Calculated properties

NaAgClBr (R3m), +0.75% biaxial strain in the (0001) plane
functional: PBEsol
calculated energy gap: 2.10 eV

Ni4InBi (#187)
functional: SCAN
DOS near EF (about ±0.2 eV): 0.695 states/eV per atom

ZnCdAl (#99)
functional: PBEsol
theoretical density: 6.221 g/cc
average nearest-neighbor distance ⟨dNN⟩: 2.681 Å
lattice parameter a: 2.919 Å
mean distance d_avg of the 9 nearest atoms from the Cd site: 2.871 Å

InGaAsSb (#25)
functional: MS2
ΔEf: -0.15 eV per atom

Ni3Zn (#221)
functional: LDA
bulk modulus K: 224 GPa

SnPtS2Te2 (P2/m), -1.5% biaxial strain in the (001) plane
functional: PBEsol
remark: doubtful
lattice parameter a: 5.530 Å

BaSrZr2O6 (Amm2)
functional: PBEsol
calculated energy gap: 3.26 eV

YTiO3 (#221)
functional: PET-OMat-S (machine-learned potential)
longitudinal acoustic velocity (polycrystalline average): 6.788 km s⁻¹
isotropic aggregate VS: 2.948 km s⁻¹
elastic Debye temperature θD: 435.2 K

Y2Sc3InAs6 (#8)
functional: PET-OMat-S (machine-learned potential)
lowest zone-centre optic mode frequency (negative when imaginary): 48.89 cm^-1

SrPbSn2O6 (#25)
functional: PBE+U
me*: 0.23 m_e

HfZr2O6 (C2), -2.4% uniaxial strain along [100]
functional: PBEsol
lattice parameter a: 10.41 Å
lattice constant b: 6.234 Å
c lattice constant: 6.847 Å
theoretical density: 3.415 g/cc
average nearest-neighbor distance ⟨dNN⟩: 1.943 Å
distance from oxygen to the closest atom in its first coordination shell: 1.934 Å

Ru2Ir (#15)
functional: TPSS
calculated energy gap: 0.00 eV

La5YO9 (P3m1), +1.2% biaxial strain in the (0001) plane
functional: PBE
lattice parameter a: 3.945 Å
c lattice constant: 18.13 Å
theoretical density: 6.301 g/cc
average nearest-neighbor distance ⟨dNN⟩: 2.415 Å
distance from lanthanum to the closest atom in its first coordination shell: 2.361 Å
maximum first-shell bond length around lanthanum: 2.708 Å

HgSbSe2 (#156)
functional: r2SCAN
DOS near EF (about ±0.2 eV): 0.615 states/eV per atom
mean Fermi speed: 2.606 10⁵ m/s

4H-silicon carbide, +2.4% uniaxial strain along [1-100], other dimensions held
functional: PBEsol
lowest zone-centre optic mode frequency (negative when imaginary): 186.7 cm^-1
ε∞ (isotropic average): 7.264
lab value: unstrained SiC (4H, P63mc): electronic permittivity 6.78 (along c)

In5ScN6 (#157)
functional: PBE0
calculated energy gap: 2.31 eV

AgCrS2 (R3m), spins alternating (0001) planes
functional: PBEsol
magnetic moment: 0.00 μB per atom

Cu2ZnZrSe4 (#121)
functional: r2SCAN
theoretical density: 5.385 g/cc
average nearest-neighbor distance ⟨dNN⟩: 2.447 Å
lattice parameter a: 5.742 Å
c lattice constant: 11.21 Å
mean distance d_avg of the 4 nearest atoms from the Zr site: 2.560 Å

Nb2CO (#166)
functional: PBEsol
lattice parameter a: 3.153 Å
c lattice constant: 15.63 Å
theoretical density: 7.916 g/cc
average nearest-neighbor distance ⟨dNN⟩: 2.189 Å
distance from niobium to the closest atom in its first coordination shell: 2.134 Å
maximum first-shell bond length around niobium: 2.354 Å

GaB2N2P (#156), at 15 GPa
functional: GW (G0W0 from PBE)
calculated energy gap: 1.28 eV

ordered In0.5Ga0.5S, sheet
functional: PBEsol
calculated smallest valence-to-conduction band gap at the same k-point: 2.166 eV

Cd2ZnS2Se (#44), -1.2% uniaxial strain along [010]
functional: PBEsol
atomic volume: 23.8 A^3/atom

AlBN2 (#156), +1.5% biaxial strain in the (0001) plane
functional: PBEsol
atomic volume: 8.4 A^3/atom

Cs2PtCl6 (Fm-3m)
functional: r2SCAN
lowest zone-centre optic mode frequency (negative when imaginary): 51.64 cm^-1
ε∞ (isotropic average): 2.996
isotropically averaged refractive index n(λ → ∞): 1.731
refractive index difference ne − no: 0.000
lab value: refractive index 1.757 (on a powder)

bismuth ferrite (#161), spins alternating (0001) planes
functional: HSE06
calculated smallest valence-to-conduction band gap at the same k-point: 3.507 eV
maximum local spin moment: 3.912 Bohr magnetons
lab value: BiFeO3 (R3c): ordered moment 3.75 μB (for Fe)

Sr2GaAsN4 (P4mm)
functional: PET-OMat-S (machine-learned potential)
elastic constant C44: 48.79 GPa

PbGeSSe (#6), -1.2% biaxial strain in the (001) plane
functional: PBE0
calculated smallest valence-to-conduction band gap at the same k-point: 1.800 eV

NaCl-type zirconium monoboride (#225), on the lattice of ZrC
functional: PBE
elastic Debye temperature θD: 572.5 K

bulk Janus 3R-MoSSe, -1% biaxial strain in the (0001) plane
functional: PBE+D3(BJ)
lattice parameter a: 3.184 Å
c lattice constant: 18.51 Å
theoretical density: 6.343 g/cc
average nearest-neighbor distance ⟨dNN⟩: 2.437 Å
distance from molybdenum to the closest atom in its first coordination shell: 2.396 Å
maximum first-shell bond length around molybdenum: 2.519 Å

hcp Au (P63/mmc)
functional: PBEsol
lowest zone-centre optic mode frequency (negative when imaginary): 41.33 cm^-1

TiAsCl (#156), +1% biaxial strain in the (0001) plane
functional: PBE+D3(BJ)
strain energy: 1.282 meV atom⁻¹
average in-plane stress (tensile positive): 1.196 GPa

Zn3InScO6 (#160), on the lattice of Zn3InGaO6
functional: r2SCAN
calculated energy gap: 1.39 eV